{"formula": "zincblende tantalum(IV) carbide", "measured": "TaC (Fm-3m): shear modulus 216 GPa (room-temperature experiment of Brown et al. 1966), Young's modulus 560 GPa", "xc": "WC", "density of states within about 0.2 eV of the Fermi level [states/eV per atom]": 0.365, "mean Fermi velocity [10⁵ m/s]": 6.870, "shear modulus (Hill average) [GPa]": 82.06, "Young's modulus (Hill average) [GPa]": 220.6, "elastic constant C11 [GPa]": 335.7, "elastic constant C12 [GPa]": 185.9}